compound, space group, system, functional, remark, result, expt.
Si5CGe4, "Cm, monoclinic", -, PBEsol, -, E_f 0.18 eV atom⁻¹, -
Al2Pd3Hf(10-10), "P-3m1, trigonal", d_slab = 11.5 Å, PBEsol, -, density of states within about 0.2 eV of the Fermi energy 0.512 states/eV per atom, -
NiPt6Mn2, "Fmmm, orthorhombic", -, HSE06, not the ground state, density of states within about 0.2 eV of the Fermi energy 0.346 states/eV per atom; degree of spin polarisation around E_F -4.25 %; maximum site-projected spin moment 4.170 μ_B, -
Ta4Se3S5, "Cm, monoclinic", -, HSE06+D3(BJ), -, density of states within about 0.4 eV of the Fermi energy 0.364 states/eV per atom; enthalpy of mixing ΔH_mix from the R-3m end members TaS2 and TaSe2 1.515 meV per atom, -
PdAu3Al, C2/m, "(110) surface, 11.4 Å film", BEEF-vdW, -, calculated VBM–CBM gap 0.00 eV, -
WCoBa2O6, "Fm-3m, cubic", -, r2SCAN, -, cell length a 8.089 Å; crystal density 7.697 g/cm³; average distance from each atom to its closest neighbor 2.140 Å; average distance d_avg from Ba to the 12 nearest atoms 2.861 Å, a = 8.103 Å (diffraction)
Mg2AgInS4, Cm, -, AM05, doubtful: it includes the strain energy of another functional's geometry, E_f -0.85 eV atom⁻¹, -
Rh4HfLa2Ge3, "P-4m2, tetragonal", "neutral Rh vacancy defect (VRh) (site 1 of 3), calculated in a cell of 30 atoms", r²SCAN+SOC, -, density of states within about 0.4 eV of the Fermi energy 0.570 states/eV per atom, -